Task: estimate the HSE06+D3 result for PbF2 (space group Fm-3m) (remark: without LO-TO splitting).
Answer: highest zone-center phonon frequency 252 cm⁻¹
Experimentally, PbF2 (Fm-3m) has a highest zone-centre phonon of 257 cm⁻¹ (300 K, Raman scattering).

Task: estimate the HSE06+D3 result for delafossite LaCuO$_2$ (remark: without LO-TO splitting).
Answer: highest zone-center phonon frequency 663 cm⁻¹
Experiment gives LaCuO2 (R-3m) a highest zone-centre phonon of 652 cm⁻¹ (3-layer polytype, powder, Raman).

Task: estimate the r²SCAN result for cadmium chloride (space group R$\bar{3}$m, #166) (remark: without LO-TO splitting).
Answer: highest zone-center phonon frequency 223 cm⁻¹

Q: What does HSE06+D3 give for diamond-cubic germanium (space group Fd$\bar{3}$m, #227) (remark: without LO-TO splitting)?
A: The highest zone-center phonon frequency is 313 cm⁻¹.
In the lab, it shows a highest zone-centre phonon of 301 cm⁻¹ (Raman spectroscopy).

Task: estimate the LDA result for rutile manganese(II) fluoride (space group P4$_2$/mnm, #136) (remark: without LO-TO splitting).
Answer: highest zone-center phonon frequency 468 cm⁻¹
Experimentally, it has a highest zone-centre phonon of 480.5 cm⁻¹ (rutile, antiferromagnetic, 5 K, Raman scattering).

Q: What does LAK give for tarapacaite (potassium chromate) (remark: without LO-TO splitting)?
A: The highest zone-center phonon frequency is 971 cm⁻¹.

Task: estimate the optB86b-vdW result for V2GeC (space group P63/mmc) (remark: without LO-TO splitting).
Answer: highest zone-center phonon frequency 682 cm⁻¹

Task: estimate the revPBE result for chalcopyrite AgGaS2 (space group I-42d) (remark: without LO-TO splitting).
Answer: highest zone-center phonon frequency 324 cm⁻¹
Experimentally, it has a highest zone-centre phonon of 368.3 cm⁻¹ (E(TO) mode).

Task: estimate the LAK result for zinc-blende copper(I) chloride (space group F$\bar{4}$3m, #216) (remark: without LO-TO splitting).
Answer: highest zone-center phonon frequency 120 cm⁻¹
As measured, CuCl (F-43m) has a highest zone-centre phonon of 173 cm⁻¹ (single crystal, 80 K, Raman).

Task: estimate the optB86b-vdW result for iron phosphorus trisulfide (space group C2/m, #12) (remark: without LO-TO splitting).
Answer: highest zone-center phonon frequency 512 cm⁻¹
As measured, FePS3 (C2/m) has a highest zone-centre phonon of 580 cm⁻¹ (at room temperature, by Raman scattering, on a single crystal).

Task: estimate the MS2 result for Ta$_2$AlC MAX phase (remark: without LO-TO splitting).
Answer: highest zone-center phonon frequency 685 cm⁻¹

Q: What does r²SCANh give for neodymium zirconate (space group Fd$\bar{3}$m, #227) (remark: without LO-TO splitting)?
A: The highest zone-center phonon frequency is 762 cm⁻¹.

Q: What does rVV10 give for manganese bismuth telluride (space group R$\bar{3}$m, #166) (remark: without LO-TO splitting)?
A: The highest zone-center phonon frequency is 140 cm⁻¹.

Task: estimate the rVV10 result for pyrochlore La2Hf2O7 (space group Fd-3m) (remark: without LO-TO splitting).
Answer: highest zone-center phonon frequency 735 cm⁻¹
In experiments on La2Hf2O7 (Fd-3m), the highest zone-centre phonon is 755 cm⁻¹ (pyrochlore, powder, highest Raman-active mode, F2g, Raman spectroscopy).

Q: What does PBEsol give for 1T-zirconium disulfide (space group P$\bar{3}$m1, #164) (remark: without LO-TO splitting)?
A: The highest zone-center phonon frequency is 323 cm⁻¹.
Measurements on it find a highest zone-centre phonon of 335 cm⁻¹ (Raman at room temperature).

Q: What does revPBE+D3 give for rock-salt PbSe (space group Fm-3m) (remark: without LO-TO splitting)?
A: The highest zone-center phonon frequency is 60 cm⁻¹.
In experiments on it, the zone-centre TO phonon is 44 cm⁻¹ (NaCl type, 77 K).

Task: estimate the OFR2 result for chalcopyrite zinc tin phosphide (remark: without LO-TO splitting).
Answer: highest zone-center phonon frequency 352 cm⁻¹

Q: What does r²SCAN0 give for cubic thallium(I) iodide (remark: without LO-TO splitting)?
A: The highest zone-center phonon frequency is 24 cm⁻¹.
When TlI (Pm-3m) is measured, the zone-centre TO phonon is 52 cm⁻¹ (CsCl type).

Task: estimate the r²SCAN0 result for rhombohedral antimony(III) telluride (space group R$\bar{3}$m, #166) (remark: without LO-TO splitting).
Answer: highest zone-center phonon frequency 182 cm⁻¹
Measurements on it find a highest zone-centre phonon of 165.3 cm⁻¹ (rhombohedral layered tetradymite type, single crystal, 300 K, Raman spectroscopy).

Task: estimate the optB88-vdW result for zinc tungstate (space group P2/c, #13) (remark: without LO-TO splitting).
Answer: highest zone-center phonon frequency 871 cm⁻¹
Experimentally, ZnWO4 (P2/c) has a highest zone-centre phonon of 906.9 cm⁻¹ (wolframite, 298 K, highest Raman-active mode, Ag; infrared modes not listed, Raman spectroscopy).

Q: What does r²SCANh give for BiTeI (space group P3m1) (remark: without LO-TO splitting)?
A: The highest zone-center phonon frequency is 153 cm⁻¹.
Measurements on it find a highest zone-centre phonon of 150 cm⁻¹ (trigonal layered ambient-pressure phase, single crystal, polarised Raman spectroscopy).

Task: estimate the PET-OMAD, harmonic, on a structure that the potential relaxed and DFT didn't result for zinc-blende boron phosphide (remark: without LO-TO splitting).
Answer: highest zone-center phonon frequency 793 cm⁻¹
When it is measured, the highest zone-centre phonon is 794 cm⁻¹ (zinc blende, 300 K, Raman scattering).

Q: What does RPBE give for pyrochlore yttrium dititanate (remark: without LO-TO splitting)?
A: The highest zone-center phonon frequency is 732 cm⁻¹.

Q: What does OFR2 give for zinc-blende gallium nitride (remark: without LO-TO splitting)?
A: The highest zone-center phonon frequency is 541 cm⁻¹.
Experimentally, GaN (F-43m) has a highest zone-centre phonon of 552 cm⁻¹.

Task: estimate the PBE0 result for wurtzite aluminum nitride (space group P6$_3$mc, #186) (remark: without LO-TO splitting).
Answer: highest zone-center phonon frequency 746 cm⁻¹
As measured, AlN (F-43m) has a highest zone-centre phonon of 646 cm⁻¹ (film, infrared spectroscopic ellipsometry).

Task: estimate the LDA result for perovskite YTiO3 (space group Pnma) (remark: without LO-TO splitting).
Answer: highest zone-center phonon frequency 589 cm⁻¹
As measured, it has a highest zone-centre phonon of 650 cm⁻¹ (single crystal, 80 K, polarized Raman scattering).

Task: estimate the MS2 result for CuCrO2 (space group R-3m) (remark: without LO-TO splitting).
Answer: highest zone-center phonon frequency 705 cm⁻¹
As measured, it has a highest zone-centre phonon of 702.7 cm⁻¹ (3-layer polytype, powder, Raman).

Task: estimate the BLYP result for T′-neodymium cuprate (remark: without LO-TO splitting).
Answer: highest zone-center phonon frequency 481 cm⁻¹
In the lab, Nd2CuO4 (I4/mmm) shows a highest zone-centre phonon of 510 cm⁻¹ (single crystal, 300 K, infrared reflectance).

Task: estimate the MS2 result for zero-dimensional perovskite tetracesium lead hexabromide (space group R$\bar{3}$c, #167) (remark: without LO-TO splitting).
Answer: highest zone-center phonon frequency 122 cm⁻¹
Measurements on Cs4PbBr6 (R-3c) find a highest zone-centre phonon of 126 cm⁻¹ (film, Raman spectroscopy).

Task: estimate the revPBE+D3 result for γ-copper iodide (remark: without LO-TO splitting).
Answer: highest zone-center phonon frequency 151 cm⁻¹
In the lab, it shows a highest zone-centre phonon of 133.3 cm⁻¹ (zinc blende (gamma), single crystal, 10 K, first-order Raman scattering).

Task: estimate the PBEsol result for potassium hexafluoroyttrate (space group P2$_1$/c, #14) (remark: without LO-TO splitting).
Answer: highest zone-center phonon frequency 459 cm⁻¹

Task: estimate the AM05 result for chalcopyrite copper gallium sulfide (remark: without LO-TO splitting).
Answer: highest zone-center phonon frequency 353 cm⁻¹
In experiments on it, the highest zone-centre phonon is 372 cm⁻¹ (chalcopyrite, Raman spectroscopy).